Calculated properties

1. Pb₃S₂Te in I4/mmm: LDA lattice constant a 4.289 Å, lattice constant c 18.03 Å, density 8.144 g/cm³, mean distance to the nearest neighbour 2.919 Å
2. FeRhPtAl in Pmmm, at p = 3 GPa: PBEsol density of states within about 0.2 eV of the Fermi level 0.821 states/eV per atom, mean Fermi velocity 2.862 10⁵ m/s, spin polarisation near the Fermi level -68.06 %, largest spin moment on one atom 2.968 μB
3. CaTiO₃ (calcium titanium oxide) in P4mm: PBE (remark: doubtful: it relaxed to a cell whose proportions differ from the given one's by over 8%) volume 12.6 Å³ per atom [experiment: CaTiO3 (Pnma): volume 11.18 Å³/atom (diffraction)]
4. MgTiO3 in P4mm: SevenNet-l3i5+D3(BJ) (machine-learned potential) (remark: without LO-TO splitting) highest zone-center phonon frequency 821 cm⁻¹ [experiment: MgTiO3 (R-3): highest zone-centre phonon 714 cm⁻¹ (powder, 293 K, Raman spectroscopy)]
5. YAlN₂ in P3m1: PBE bulk modulus 130 GPa
6. CuH in P63mc, -1% biaxial strain in the (10-10) plane: GW (G₀W₀@PBEsol) calculated smallest direct gap 1.669 eV
7. AgCuNiSn in Pmm2: PBEsol formation energy -0.01 eV per atom
8. AsPSeTe₂ in R3m: PET-OMAD-S+D3(BJ) (machine-learned potential) lowest optical phonon at the zone centre (negative if imaginary) 65.11 cm⁻¹
9. TiMo₃N₄ in P-3m1, under biaxial strain of -1% in the (0001) plane: LDA strain normal to the (0001) plane 0.529 %
10. Li₂CuCl₃ in P-3m1, at p = 6 GPa: PBEsol lattice constant a 3.466 Å, lattice constant c 8.345 Å, density 3.515 g/cm³, mean distance to the nearest neighbour 2.436 Å, shortest distance from Cu to its first shell of neighbours 2.440 Å, longest distance from Cu to its first shell of neighbours 2.440 Å
11. AuGaPAs in Pm: PET-MAD-S 1.6 (machine-learned potential) lowest optical phonon at the zone centre (negative if imaginary) 35.40 cm⁻¹
12. ordered Mg₀.₈₇₅Zn₀.₁₂₅O in P2/m, under biaxial strain of -1.5% in the (010) plane: PBE volume 9.4 Å³ per atom
13. Mn₂Au₃Ni₃ in P-4m2: PBE (remark: doubtful) density of states within about 0.2 eV of the Fermi level 0.355 states/eV per atom, spin polarisation near the Fermi level 5.58 %
14. CrVO3 in R32, +2% biaxial strain in the (0001) plane: revTPSS (remark: doubtful: the gap is so narrow that the bands may be crossed or inverted) calculated band gap 0.14 eV
15. NiCo₂S₄ (nickel cobalt sulphide) in Fd-3m, under biaxial strain of -2.4% in the (110) plane: PBEsol density of states within about 0.4 eV of the Fermi level 0.496 states/eV per atom, mean in-plane stress, positive in tension -6.474 GPa
16. Ba₂TiSnO₆ in P4/mmm, +1% (001) biaxial strain, out-of-plane dimension fixed: PET-OMat-S (machine-learned potential) energy relative to the unstrained cell 2.888 meV/atom, mean in-plane stress, positive in tension 3.236 GPa
17. mikasaite (Fe₂S₃O₁₂), under biaxial strain of +1% in the (0001) plane: PBEsol lattice constant a 8.364 Å, lattice constant c 22.18 Å, density 2.965 g/cm³, mean distance to the nearest neighbour 1.539 Å, shortest distance from O to its first shell of neighbours 1.476 Å, longest distance from O to its first shell of neighbours 1.481 Å [experiment: unstrained Fe2S3O12 (rhombohedral, R-3): density 3.1 g/cm³ (298 K); unstrained Fe2S3O12 (R-3): a = 8.229, c = 22.177 Å (diffraction)]
18. ordered YSc₀.₅In₀.₅N₂ in R3m: PET-OMAD-S (machine-learned potential) volume 13.0 Å³ per atom
19. ZrTiSi2 in Pmn21, +1% biaxial strain in the (001) plane: PBEsol density of states within about 0.2 eV of the Fermi level 0.289 states/eV per atom, energy relative to the unstrained cell 2.699 meV/atom, mean in-plane stress, positive in tension 3.160 GPa
20. ordered Hf₁.₅Ti₀.₅AlC in P-3m1, P-3m1-type order, 0% pairs of dissimilar atoms: r²SCAN density 8.647 g/cm³, mean distance to the nearest neighbour 2.404 Å, lattice constant a 3.216 Å, lattice constant c 28.35 Å
21. B1 potassium iodide: GLLB-SC mean electron effective mass 0.37 electron masses [experiment: electron mass 0.536 m_e (polaron mass, cyclotron resonance)]
22. ordered PbS₀.₅Se₀.₅ in P4/mmm, under biaxial strain of -2.4% in the (110) plane: PET-OMat-S (machine-learned potential) energy relative to the unstrained cell 14.58 meV/atom, mean in-plane stress, positive in tension -3.582 GPa
23. TaVCN in R3m, at the lattice parameters of TaNbCN: PBEsol mean distance to the nearest neighbour 2.151 Å, mean distance from the V site to its 6 nearest neighbours 2.212 Å
24. Mg3CuO4 in Pm-3m: PBEsol Poisson's ratio (Hill average) 0.240, longitudinal speed of sound in a polycrystal 8.394 km/s, transverse speed of sound in a polycrystal 4.912 km/s, elastic Debye temperature 772.5 K
25. K2TaNbO6 in Fm-3m: LAK formation energy -2.96 eV per atom
26. SbPO5 in C2/c: LDA calculated smallest direct gap 3.006 eV
27. LaYAl2O6 in R32: GW (G₀W₀@PBEsol) calculated smallest direct gap 6.966 eV
28. Al4P3As in R3m, +4.5% shear strain between [1-100] and [0001]: HSE03 calculated band gap 1.73 eV
29. AuCuSn₈ in C222, [010] axis strained uniaxially by +0.5%: PBE (remark: doubtful: the k-mesh, or the interpolation on it, may be too coarse) volume 25.5 Å³ per atom
30. Pt3TeSe5 in P3m1, +2.4% biaxial strain in the (0001) plane, other dimensions held: r²SCAN+D3(BJ) mean distance to the nearest neighbour 2.570 Å, shortest distance from Pt to its first shell of neighbours 2.554 Å, longest distance from Pt to its first shell of neighbours 2.639 Å
31. Mg₂BiCl in R3m: HSE06 calculated smallest direct gap 0.591 eV
32. TaVSi4 in C222: PBE density of states within about 0.4 eV of the Fermi level 0.378 states/eV per atom